Simulation summary

We ran r2SCAN on CsCa2TaO5 (Immm, no. 71) (on the lattice of RbCa2TaO5) and found that its theoretical electronic band gap is 3.74 eV.

When Cu2CdSnSeTe3 (Cm, no. 8) (+3% uniaxial strain along [010], other dimensions held) is calculated with LDA, the theoretical electronic band gap is 0.00 eV.

When Hg2Mg2Se3Te (P-4m2) is calculated with B1WC, the theoretical electronic band gap is 1.03 eV.

We ran HSEsol on ZrNbRe2 (P4/mmm, no. 123) (+1.12% shear strain between [100] and [001]) and found that its theoretical electronic band gap is 0.00 eV.

When TaMn4Ru (F-43m, no. 216) (+2% biaxial strain in the (111) plane, other dimensions held) is calculated with r2SCAN, the theoretical electronic band gap is 0.00 eV.

We ran HSE06 on Hf3C2N (P-3m1, no. 164) and found that its theoretical electronic band gap is 0.00 eV.

When YAlF6 (Fm-3m, no. 225) (-3% biaxial strain in the (001) plane) is calculated with HSE06, the theoretical electronic band gap is 9.69 eV.

We ran HSE06 on BaCa2PAs (P4mm, no. 99) (on the lattice of BaCa2PSb) and found that its theoretical electronic band gap is 1.99 eV.

When RbMgAgTe2 (I-4m2, no. 119) is calculated with PBEsol, the theoretical electronic band gap is 1.47 eV.

When Fe4RuIrAl6 (I4/mmm, no. 139) is calculated with LDA, the theoretical electronic band gap is 0.00 eV.

When SrCa2AuN (P4/mmm, no. 123) is calculated with PBEsol, the theoretical electronic band gap is 0.00 eV.

When Li2Ba2ZrS5 (C2/m, no. 12) (+1% biaxial strain in the (001) plane) is calculated with GW (G0W0 from r2SCAN), the theoretical electronic band gap is 2.35 eV.

When MnPd2Pb (Fm-3m, no. 225) (+1.2% biaxial strain in the (001) plane) is calculated with HSE06, the theoretical electronic band gap is 0.00 eV.

We ran PBEsol on Pb3S2Se (P4/mmm, no. 123) (remark: doubtful: the gap is so narrow that the bands may be crossed or inverted) and found that its theoretical electronic band gap is 0.08 eV.

When ScVO4 (I41/amd) is measured, the optical gap is 3.49 eV (77 K, lowest band of the luminescence excitation spectrum). We ran r2SCAN on ScVO4 (P2/c, no. 13) and found that its theoretical electronic band gap is 2.19 eV.

We ran r2SCAN on ZnHgSeTe (P3m1) (-1.5% biaxial strain in the (001) plane) and found that its theoretical electronic band gap is 0.00 eV.

When MnZnS2 (P-4m2, no. 115) is calculated with HSE06, the theoretical electronic band gap is 2.93 eV.

We ran PBEsol+DMFT on Co2IrSi3 (P4/mmm, no. 123) and found that its theoretical electronic band gap is 0.00 eV.

In the lab, AgCNS (C2/c) shows a band gap of 3.4 eV (powder, nanostructure, diffuse reflectance). We ran PBEsol on monoclinic AgCNS (at 4 GPa) and found that its theoretical electronic band gap is 1.76 eV.

We ran HSE06 on Sc3Ti3W2Zn4 (I4/mmm, no. 139) and found that its theoretical electronic band gap is 0.00 eV.

When Ca2AgO6I (R3) (+4.5% uniaxial strain along [1-100]) is calculated with HSE06, the theoretical electronic band gap is 2.68 eV.

We ran vdW-DF-cx on SrLaAg2Ge2 (P-3m1) (remark: doubtful: it relaxed to a cell whose proportions differ from the given one's by over 8%) and found that its theoretical electronic band gap is 0.00 eV.

We ran r2SCAN+D3(BJ) on Ag2HfBr4Cl2 (C2/m) and found that its theoretical electronic band gap is 2.50 eV.

When MnFeAl2 (P4/mmm, no. 123) (+2% biaxial strain in the (100) plane, other dimensions held) is calculated with HSE06, the theoretical electronic band gap is 0.00 eV.